Calculated properties

According to PET-OMat-S (machine-learned potential), FeCoPd [I4mm] (remark: doubtful: it relaxed to a cell whose proportions differ from the given one's by over 8%) has a volume of 13.0 Å³ per atom.

According to PET-OMat-S (machine-learned potential), MoW$_3$Ge$_4$Si$_4$ [I4mm] has a volume of 14.5 Å³ per atom.

According to SevenNet-0 (machine-learned potential), α-Ta$_2$C has a volume of 14.0 Å³ per atom. When it is measured, the volume is 13.77 Å³/atom (293 K, diffraction).

According to DFT-PBE, TaSi$_2$C$_2$Sn [P3m1] has a volume of 14.5 Å³ per atom.

According to DFT-PBE, InGaAlP3 [Imm2] has a volume of 22.6 Å³ per atom.

According to RPBE, VN [P6$_3$/mmc] has a volume of 8.9 Å³ per atom. When VN (Fm-3m) is measured, the volume is 8.77 Å³/atom (diffraction).

According to DFT-PBEsol, cubic BSb has a volume of 17.9 Å³ per atom.

According to SevenNet-l3i5+D3(BJ) (machine-learned potential), HfZrO$_4$ [P2$_1$/m] has a volume of 11.3 Å³ per atom.

According to PET-OMAD-S (machine-learned potential), Pd$_5$PtGe$_3$ [Amm2] has a volume of 14.7 Å³ per atom.

At the DFT-PBEsol level, GeSi$_3$ [Cmcm] shows a volume of 21.0 Å³ per atom.

At the DFT-r2SCAN level, Ta$_9$Co$_2$S$_6$ [P$\bar{6}$2m] shows a volume of 17.8 Å³ per atom.

At the DFT-PBE level, Y$_3$Sc$_2$InN$_6$ [Cm] shows a volume of 13.5 Å³ per atom.